We ran HSE06 hybrid DFT on Ho1 K2 Nd1 Te4 [P2/m, monoclinic] (remark: 4f levels left out) and found that its calculated VBM–CBM gap is 1.86 eV.
When K2 Mg1 Se4 Si1 [I-42m, tetragonal] is calculated with HSE06 hybrid DFT, the calculated VBM–CBM gap is 3.71 eV.
We ran HSE06 hybrid DFT on B1 Cl1 Dy4 O7 [P2_1/c, monoclinic] (remark: 4f levels left out) and found that its calculated VBM–CBM gap is 6.40 eV.
When O6 Pb1 Pu1 Ru1 [P-31c, trigonal] is calculated with HSE06 hybrid DFT, the calculated VBM–CBM gap is 1.74 eV.
When Br1 Pt1 Sr2 [P2_1/m, monoclinic] is calculated with HSE06 hybrid DFT, the calculated VBM–CBM gap is 0.00 eV.
We ran GW (G0W0@r2SCAN) on ordered Sn0.5Ge0.5Se [Pmc2_1, orthorhombic] and found that its calculated VBM–CBM gap is 1.30 eV.
When Br1 Cl2 I1 [P-1, triclinic] is calculated with HSE06 hybrid DFT, the calculated VBM–CBM gap is 2.39 eV.
When Ba1 Mo2 O12 P3 [R-3c, rhombohedral] is calculated with HSE06 hybrid DFT, the calculated VBM–CBM gap is 0.00 eV.
When As1 Bi1 Ca2 Rb2 [P4mm, tetragonal] is calculated with HSE06 hybrid DFT, the calculated VBM–CBM gap is 1.66 eV.
When FeInO [P4/mmm] is calculated with HSE06 hybrid DFT, the calculated VBM–CBM gap is 0.00 eV.
When Ag2 Ga1 Mn1 S4 [I-4, tetragonal] is calculated with HSE06 hybrid DFT, the calculated VBM–CBM gap is 0.00 eV.
We ran HSE06 hybrid DFT on C16H12N3O4Re [P-1, triclinic] and found that its calculated VBM–CBM gap is 3.35 eV.
We ran HSE06 hybrid DFT on Ba1 Ni3 O14 P4 [P2_1/c, monoclinic] and found that its calculated VBM–CBM gap is 5.38 eV.
We ran HSE06 hybrid DFT on Ba2 Ir1 O4 [I4/mmm, tetragonal] and found that its calculated VBM–CBM gap is 0.00 eV. When Ba2 Ir1 O4 (I4/mmm) is measured, the band gap is 0.11 eV (film, 295 K, optical absorption edge).
When Mn1 O6 Sb2 Se1 [C2/c, monoclinic] is calculated with HSE06 hybrid DFT, the calculated VBM–CBM gap is 3.21 eV.
When Ba1 Ge2 N2 O2 [Pbcn, orthorhombic] is calculated with HSE06 hybrid DFT, the calculated VBM–CBM gap is 4.82 eV.
We ran HSE06 hybrid DFT on Al2 Si2 Sr1 [P-3m1, trigonal] and found that its calculated VBM–CBM gap is 0.00 eV.
When Cl6 Na1 Tl5 [C2/m, monoclinic] is calculated with HSE06 hybrid DFT, the calculated VBM–CBM gap is 3.32 eV.
When Ba1 Mo2 O6 Sr1 [I4/mmm, tetragonal] is calculated with HSE06 hybrid DFT, the calculated VBM–CBM gap is 1.00 eV.
When Ge1 K1 Se4 Sm1 [P2_1, monoclinic] is calculated with HSE06 hybrid DFT (remark: 4f levels left out), the calculated VBM–CBM gap is 2.54 eV. Measurements on it find a band gap of 2.2 eV.
We ran HSE06 hybrid DFT on Se3 Sr1 [P-42_1m, tetragonal] and found that its calculated VBM–CBM gap is 1.96 eV.
We ran HSE06 hybrid DFT on Nb3Se4 [P63/m] and found that its calculated VBM–CBM gap is 0.00 eV. Experiment gives Nb3Se4 (P63/m) a band gap of 0 eV (Nb3Te4 type, a metal, no gap).
We ran GW (G0W0@r2SCAN) on C1 N2 O2 Pr2 [P-3m1, trigonal] (remark: 4f levels left out) and found that its calculated VBM–CBM gap is 5.56 eV.
When Nd2 Se5 Zr1 [Pnma, orthorhombic] is calculated with HSE06 hybrid DFT (remark: 4f levels left out), the calculated VBM–CBM gap is 1.40 eV.